Simulation summary

r2SCAN+SOC run on SrCaNI (space group P-3m1), (0001) in-plane biaxial strain of -1.5% finished: calculated energy gap = 2.43 eV
PBEsol run on NbVO5 (space group Pmn21), biaxially strained by +2.4% in the (001) plane, cell otherwise fixed finished: calculated min. direct gap = 2.001 eV
HSE06 run on BiTeF (space group P63mc), (0001) in-plane biaxial strain of -1% finished: calculated min. direct gap = 2.219 eV, total energy per atom referenced to zero strain = 1.467 meV atom⁻¹, ⟨σ_∥⟩ (tension positive) = -0.823 GPa
r2SCAN+SOC run on CsMg4PAs2 (space group P4/mmm) finished: atomic volume = 26.4 Å^3/atom
PET-MAD-S 1.6 (machine-learned potential) run on NbWVC3 (space group Amm2) (remark: without LO-TO splitting) finished: ω_max(Γ) = 605 cm-1
PET-OMat-S (machine-learned potential) run on Ti2MoZn (space group Fm-3m) finished: C44 = 38.31 GPa, ν_VRH = 0.385, longitudinal acoustic velocity (polycrystalline average) = 5.220 km s⁻¹, polycrystalline transverse sound velocity = 2.259 km s⁻¹, Debye characteristic temperature from elastic data = 303.4 K
HSE06 run on B4 MgSe (remark: doubtful: it includes the strain energy of another functional's geometry) finished: ΔE_f = -1.42 eV per atom; vs lab value: MgSe (phase not stated): formation enthalpy -1.414 eV/atom
r2SCAN run on LiScAuAl (space group F-43m) finished: atomic volume = 16.4 Å^3/atom
PET-OMAD-S (machine-learned potential) run on AgZnVS2O2 (space group C2) finished: polycrystalline transverse sound velocity = 1.704 km s⁻¹, Debye characteristic temperature from elastic data = 215.5 K
HSE06 run on BaSb2Al2O7 (space group R32), -1.2% strain applied along the [11-20] axis finished: calculated energy gap = 4.43 eV
BEEF-vdW run on Nb3TiCN3 (space group P4mm) finished: density of states within about 0.2 eV of the Fermi energy = 0.461 states/eV per atom
HSE06 run on orthorhombic PtSi (space group Pnma), +1.5% biaxial strain in the (100) plane finished: atomic volume = 15.2 Å^3/atom; vs lab value: unstrained PtSi (Pnma): volume 14.79 Å³/atom (diffraction)
PBEsol run on V2Os3 (space group I4/mmm) finished: density of states within about 0.2 eV of the Fermi energy = 0.887 states/eV per atom, shear modulus (VRH average) = 120.3 GPa, polycrystalline Young's modulus (Hill) = 319.0 GPa, C11 = 424.1 GPa, C12 = 225.2 GPa, C13 = 256.5 GPa
PBEsol run on LiCd2GaS4 (space group I-42m), biaxially strained by +3% in the (001) plane, cell otherwise fixed finished: calculated energy gap = 1.81 eV
r2SCAN run on Zr2InS (space group R3m) finished: calculated energy gap = 0.00 eV
GFN1-xTB (tight binding) run on Ga6As5Sb (space group Pmm2) finished: atomic volume = 24.9 Å^3/atom